Calculated properties

When Ba2ZrTiO6 in P4/mmm is calculated with DFT (PBEsol), the volume is 14 Å³/atom.
When Y4SO5 in P21212 is calculated with DFT (PBEsol), the volume is 15 Å³/atom.
We ran PET-OMat-S (machine-learned potential) on PdFeSi2 in P21 and found that its volume is 12 Å³/atom.
We ran PET-OMat-S (machine-learned potential) on ordered KBr0.5Cl0.5 in P4/mmm and found that its volume is 31 Å³/atom.
We ran rev-vdW-DF2 on MoS3 in P4/ncc and found that its volume is 24 Å³/atom.
When InTeI in P21/c is calculated with PBE+D3(BJ), the volume is 35 Å³/atom. Experimentally, InTeI (P21/c) has a volume of 38.96 Å³/atom (diffraction).
We ran SevenNet-l3i5 (machine-learned potential) on Mo2Ta2CN in I-4m2 and found that its volume is 13 Å³/atom.
We ran r2SCAN+rVV10 on CrWSi4 in C2/m and found that its volume is 13 Å³/atom.